compound	symmetry	functional	ΔH_f [eV per atom]	lab value
tetragonal Sn6TiO8	#82	r2SCAN+rVV10	-1.8	-
MgCdZn3O5	Pna21	DFT-HSE06	-1.7	-
orthorhombic Be2PCl	#33	DFT-HSE06	-0.7	-
SiC	Aem2	DFT-HSE06	-0.2	SiC (F-43m): formation enthalpy = -73.1 kJ/mol (give or take 0.033, at 298 K)